When an atomically thin sheet of TaS<sub>2</sub> (tantalum disulfide) is calculated with PBE, the work function is 5.1 eV.
When 3C-silicon carbide (-1% biaxial strain in the (111) plane) is calculated with Tersoff (force field), the lowest optical phonon at the zone centre (negative if imaginary) is 997.4 cm⁻¹.
We ran SevenNet-0 (machine-learned potential) on zinc-blende gallium arsenide and found that its volume is 24 Å³/atom. Experiment gives it a volume of 22.59 Å³/atom (diffraction).
We ran LAK on ordered Ge<sub>0.1</sub>Si<sub>0.9</sub> (Cm) (+1% uniaxial strain along [010]) and found that its mean electron effective mass is 0.29 m_e.
When LuNi<sub>2</sub>B<sub>2</sub>C (lutetium nickel borocarbide) (I4/mmm) is calculated with RPBE, the density of states within about 0.2 eV of the Fermi level is 0.516 states/eV per atom.
When Hf1 Ir1 O8 V2 (C2/m) is calculated with PBE, the mean distance from the V site to its 6 nearest neighbours is 1.929 Å.
When Pb1 S1 Se1 Zn1 (P4/mmm) is calculated with r²SCAN, the volume is 23 Å³/atom.
When face-centered cubic gold is calculated with LAK, the volume is 19 Å³/atom. Experimentally, Au (Fm-3m) has a volume of 16.96 Å³/atom (diffraction).
When Mo1 Se1 Te3 W1 (P3m1) (+1% biaxial strain in the (0001) plane, other dimensions held) is calculated with rev-vdW-DF2, the mean distance to the nearest neighbour is 2.682 Å, the shortest distance from Se to its first shell of neighbours is 2.578 Å and the longest distance from Se to its first shell of neighbours is 2.578 Å.
When Cr3 Mo3 Si2 (R32) (-3% uniaxial strain along [0001]) is calculated with r²SCAN, the volume is 13 Å³/atom.
We ran PBEsol on wurtzite AlN (P63mc) and found that its lattice constant a is 3.114 Å, its lattice constant c is 4.984 Å, its density is 3.253 g/cm³, its mean distance to the nearest neighbour is 1.891 Å, its shortest distance from N to its first shell of neighbours is 1.891 Å and its longest distance from N to its first shell of neighbours is 1.904 Å. When AlN (P63mc) is measured, a = 3.111, c = 4.979 Å (wurtzite) and the density is 3.26 g/cm³ (hexagonal, theoretical).
When Sn1 Te4 Ti1 (P-3m1) (at 6 GPa) is calculated with LDA (VWN), the density of states within about 0.2 eV of the Fermi level is 0.610 states/eV per atom.
When an atomically thin sheet of Hf1 Se2 Te2 V1 is calculated with PBE, the net magnetic moment is 0.2 μB/atom.
When Cd1 Mg2 (Cmcm) (+0.8% uniaxial strain along [010]) is calculated with PBE, the longest distance from Mg to its first shell of neighbours is 3.251 Å and the mean transverse strain is -0.175 %.
We ran PET-OMat-S (machine-learned potential) on ZrHfN2 (Pmmn) (remark: without LO-TO splitting) and found that its highest zone-center phonon frequency is 502 cm-1.
When cubic double perovskite Cs<sub>2</sub>InSbBr<sub>6</sub> (-1% biaxial strain in the (111) plane) is calculated with PBE, the calculated smallest direct gap is 0.394 eV.
When rock-salt erbium antimonide (+1% biaxial strain in the (111) plane) is calculated with PBE, the net magnetic moment is 1.3 μB/atom.
When Hg1 Mn2 Te3 (I-4m2) (spins alternating (100) planes) is calculated with PBE, the calculated band gap is 0.3 eV.
When ordered Si<sub>0.5</sub>Ge<sub>0.25</sub>Sn<sub>0.25</sub> (P-4m2) is calculated with PBE (remark: doubtful: the gap is so narrow that the bands may be crossed or inverted), the calculated band gap is 0.1 eV.
We ran EAM (force field) on CoPt2Ni (Pmm2) (remark: without LO-TO splitting) and found that its highest zone-center phonon frequency is 252 cm-1.
We ran PBEsol on Ge2 Mo1 Si2 W1 (Cm) (-1% biaxial strain in the (001) plane) and found that its longest distance from W to its first shell of neighbours is 2.710 Å and its strain normal to the (001) plane is 0.362 %.
We ran PET-OMat-S (machine-learned potential) on ordered Hf<sub>0.6</sub>Zr<sub>0.4</sub>C (R-3m) (+2% uniaxial strain along [0001]) and found that its energy relative to the unstrained cell is 5.869 meV/atom and its uniaxial stress, positive in tension is 7.457 GPa.
When Al2 La1 Lu1 O6 (Pmma) (-2.4% biaxial strain in the (010) plane) is calculated with PBE, the lattice constant a is 7.341 Å, the lattice constant b is 5.384 Å, the lattice constant c is 5.203 Å, the density is 7.490 g/cm³, the mean distance to the nearest neighbour is 1.959 Å and the shortest distance from Lu to its first shell of neighbours is 2.199 Å.
We ran PBE+D3(BJ) on Al2 Ga1 In1 O6 (Cm) (+3% biaxial strain in the (100) plane) (remark: doubtful) and found that its hole mass (harmonic mean over directions) is 3.135 m_e.